First-principles data

| Crystal | Space group | Case | Theory | Remark | Result | observed |
|---|---|---|---|---|---|---|
| ordered In0.5Ga0.5Sb(11-20) surface | P3m1, No. 156 | film 9.1 angstroms in thickness | PBEsol+D3(BJ) | - | ionization potential 4.82 eV | - |
| ordered Zr0.5Ti0.5C(1 1 0) surface | P4/mmm, No. 123 | film 4.5 angstroms in thickness | DFT (PBE) | doubtful | density of states within about 0.2 eV of the Fermi level 0.085 states/eV per atom | - |
| ferroelectric lithium tantalate | - | neutral Ta-on-Li antisite (Ta_Li), 40 atoms per supercell | PBE0@PBE | - | calculated widest gap near the Fermi level 3.688 eV; calculated gap between filled and empty levels 1.555 eV; net spin moment of the cell 2 μB; largest spin moment on one atom 0.679 μB | undoped LiTaO3 (R3c): band gap = 4.8 eV (powder, UV-vis diffuse reflectance) |
| W2Mo3 | C2/m | (100) surface, 7.0 Å film | DFT (PBEsol) | - | surface energy 3.62 J/m² | - |
| Ga2Al5As7 | P1, No. 1 | Mg incorporated on the Ga sublattice (Mg_Ga), site fraction 1/4 | DFT (PBEsol) | - | substitution energy 0.52 eV | - |
| LiGeSi(11-20) surface | R3m, No. 160 | film 11.6 angstroms in thickness | r2SCAN+D3(BJ)-ATM | - | density of states within about 0.2 eV of the Fermi level 0.298 states/eV per atom | - |
| ordered Zr0.5Ti0.5O2(0 1 0) surface | P21/m, No. 11 | film 5.8 angstroms in thickness | DFT (r2SCAN) | - | ionization potential 7.81 eV | - |
| β-gallium selenide | - | sheet, 3L | PBE+D3(BJ) | - | cleavage energy 0.30 J/m² | - |
| Al2InGaTeSe3 | Cm, No. 8 | sheet, 1 layer thick | optB88-vdW | doubtful | electron affinity 4.17 eV | - |
| wurtzite indium nitride | - | biaxially strained by -1.5% in the (0001) plane | DFT (PBEsol) | - | calculated gap between filled and empty levels 0.000 eV; calculated widest gap near the Fermi level 0.215 eV | unstrained InN (wurtzite, P63mc): band gap = 0.7 eV (298 K, approximate) |
| TiTaAlC(11-20) surface | P63mc, No. 186 | film 4.6 angstroms in thickness | DFT (PBE) | - | surface energy 2.62 J/m² | - |
| hcp scandium(10-10) surface | - | film 5.7 angstroms in thickness | DFT (PBE) | - | density of states within about 0.2 eV of the Fermi level 1.558 states/eV per atom | - |
| RhCo4 | I4/m | (110) surface, 7.9 Å film | RPBE | doubtful: it includes the strain energy of another functional's geometry | surface energy 2.53 J/m² | - |
| HfNbAl6 | C2/m, No. 12 | Sn incorporated on the Al sublattice (Sn_Al) (next to 8 Al, 3 Hf and 1 Nb), site fraction 1/18 | DFT (r2SCAN) | doubtful: it includes the strain energy of another functional's geometry | substitution energy 0.56 eV | - |
| ordered In0.5Ga0.5S | P63mc, No. 186 | Zn incorporated on the In sublattice (Zn_In), site fraction 1/8 | PBE+D3(BJ) | doubtful: the moment doesn't fit the electron count, so bands are partly filled on this k-mesh | net spin moment of the cell 0.549 μB; largest spin moment on one atom 0.048 μB | - |
| W3MoS6Se2 | Cm, No. 8 | - | PBE+D3(BJ) | - | hole mass (harmonic mean over directions) 0.704 m_e | - |
| GeSi7C8 | P3m1 | Ga substituting for Si (site 6 of 7), 14.3% Ga | DFT (PBE) | - | lattice constant a 3.130 Å; lattice constant c 20.86 Å | - |
| HfSn2GeSi2N8 | Pm, No. 6 | - | MACE-MPA-0 (machine-learned potential) | - | highest zone-centre vibration of the computed cell 857.6 cm⁻¹ | - |
| YSc2N3(0 1 0) surface | Immm, No. 71 | film 7.0 angstroms in thickness | revPBE | doubtful: it includes the strain energy of another functional's geometry | surface energy 1.03 J/m² | - |
| GaBAs2 | R3m, No. 160 | neutral Ga-on-As antisite (Ga_As) (next to 1 B), 28 atoms per supercell | DFT (PBE) | - | net spin moment of the cell 0.092 μB; largest spin moment on one atom 0.009 μB | - |
| ordered Ta0.25Nb0.75O2(0 1 0) surface | Cmmm, No. 65 | film 7.0 angstroms in thickness | DFT (r2SCAN) | - | density of states within about 0.2 eV of the Fermi level 0.520 states/eV per atom | - |
| rock-salt cesium fluoride | - | - | PET-MAD-S 1.6+D3(BJ) (machine-learned potential) | - | volume 26.8 Å³ per atom | volume = 27.11 Å³/atom (diffraction) |
| Cd4Zn2TeS5 | C2, No. 5 | - | DFT (PBEsol) | - | calculated band gap 0.94 eV | - |
| CdHgAsI(11-20) surface | R3m, No. 160 | film 6.7 angstroms in thickness | vdW-DF-cx | - | electron affinity 3.36 eV | - |